* GaInN2 [#156], +2% biaxial strain in the (0001) plane: GW (G₀W₀@PBE) theoretical smallest direct gap 0.463 eV; vs experimental value: In0.5Ga0.5N (alloy, wurtzite, P63mc): band gap 1.75 eV (film, 295 K, optical absorption)
* bcc silver: DFT-PBEsol (remark: doubtful) N(E) within ~0.2 eV of EF 0.279 states/eV per atom
* CaMnTe2 [#12], -2.25% uniaxial strain along [010]: HSE03 net spin moment 0.00 μ_B/atom
* Mo2STe3 [P3m1]: hybrid DFT (HSE06) theoretical smallest direct gap 0.961 eV
* B2C2HgLi [#164]: PBE+D3(BJ) a-axis lattice constant 2.754 Å, length of lattice vector c 9.345 Å, crystal density 6.847 g/cc, mean nearest-neighbour (NN) spacing 1.907 Å, shortest Hg–neighbor distance in the first coordination shell 2.754 Å, longest Hg bond length in the first coordination shell 2.754 Å
* AuSn [#194]: WC volume 27.0 Å³/atom
* Fe2Mn [#164]: DFT (LDA) elastic stiffness c13 170.0 GPa, elastic stiffness c33 686.5 GPa, elastic stiffness c44 156.4 GPa, Poisson's ratio (Voigt–Reuss–Hill average) 0.277, vL (polycrystal) 7.827 km/s, speed of sound (shear waves, polycrystal) 4.349 km/s
* Li3Pd [#221]: DFT-PBEsol N(E) within ~0.2 eV of EF 0.327 states/eV per atom
* MgO6Si2Zn [#146]: DFT-PBEsol (remark: doubtful) direction-averaged hole mass mh (harmonic mean) 2.194 mₑ
* N2O6Zn [#205], -3% biaxial strain in the (110) plane: DFT-PBEsol direction-averaged hole mass mh (harmonic mean) 3.211 mₑ, E(ε) − E(0) 5.405 meV per atom, average of the two in-plane principal stresses (tension taken as positive) -2.068 GPa
* Al2HfO6Sr [#44], -3% uniaxial strain along [100]: DFT-PBE theoretical smallest direct gap 4.097 eV
* VRh3O6 [Cmmm]: PBE+U net spin moment 0.34 μ_B/atom